First-principles data

We ran DFT (LDA) on L10 CoPt (P4/mmm) and found that its net magnetic moment is 1.1 μB per atom. In experiments on it, the net moment is 1.2 μB/atom.

We ran HISS on HfIrSi (Pnma) and found that its density of states within about 0.4 eV of the Fermi level is 0.393 states/eV per atom.

When CsRbC₂N₂ (Pc) (2/2 SL) is calculated with mTASK, the onset of strong absorption (10 per μm) is 8.140 eV, the reflectance at 589 nm is 3.706 %, the refractive index at 589 nm is 1.477, the extinction coefficient at 589 nm is 0.000, the refractive index at 193 nm is 1.612 and the extinction coefficient at 193 nm is 0.000.

When Fe₃Ir (P6₃/mmc) is calculated with DFT-r2SCAN, the density of states within about 0.4 eV of the Fermi level is 1.274 states/eV per atom.

We ran DFT-PBEsol on Ba₂Sr₂SeSTe₂ (Pm) (2/2 SL) and found that its formation energy is -1.9 eV per atom.

We ran DFT-r2SCAN on Hf₄Pd (I4/mmm) and found that its lattice constant a is 3.209 Å, its lattice constant c is 19.94 Å, its density is 13.26 g/cm³, its mean distance to the nearest neighbour is 2.953 Å and its mean distance from Pd to its 12 nearest neighbours is 2.983 Å.

When YInCO (P6₃mc) is calculated with DFT-r2SCAN, the volume is 16 Å³ per atom.

We ran HSE12 on Zr₆FeSe₂ (P6̄2m) and found that its density of states within about 0.4 eV of the Fermi level is 0.377 states/eV per atom.

We ran PET-OMAD-S (machine-learned potential) on ZrPd₂Zn (P6₃/mmc) and found that its formation energy is -0.7 eV per atom.

When KCuC₂ (P4/mmm) is calculated with DFT (LDA), the hole mass (harmonic mean over directions) is 1.103 m_e.

We ran DFT-r2SCAN on Mo₂RhCu₅ (Amm2) and found that its density of states within about 0.4 eV of the Fermi level is 0.780 states/eV per atom.

We ran PET-OMat-S (machine-learned potential) on VPt₂Ga (P6₃/mmc) and found that its volume is 16 Å³ per atom.

We ran PET-OMat-S (machine-learned potential) on TaMoMnGe (F4̄3m) and found that its shear modulus (Hill average) is 62.82 GPa, its Young's modulus (Hill average) is 168.7 GPa, its elastic constant C11 is 228.3 GPa, its elastic constant C12 is 154.6 GPa, its elastic constant C44 is 89.74 GPa and its highest zone-centre vibration of the computed cell is 222.2 cm⁻¹.

We ran DFT-PBEsol on RbAuC₂ (P4/mmm) and found that its volume is 26 Å³ per atom.

We ran PET-OMAD-S (machine-learned potential) on IrPb₂ (Fm3̄m) and found that its shear modulus (Hill average) is 19.89 GPa, its Young's modulus (Hill average) is 55.73 GPa, its elastic constant C11 is 139.3 GPa, its elastic constant C12 is 70.66 GPa, its elastic constant C44 is 13.59 GPa and its highest zone-centre vibration of the computed cell is 104.1 cm⁻¹.

We ran DFT-HSE06 on Ge₂HfZrO₆ (Pm) (1/1 SL) and found that its density is 6.012 g/cm³, its mean distance to the nearest neighbour is 1.975 Å, its lattice constant a is 4.133 Å, its lattice constant b is 5.780 Å, its lattice constant c is 5.911 Å and its β of the conventional cell is 91.77 °.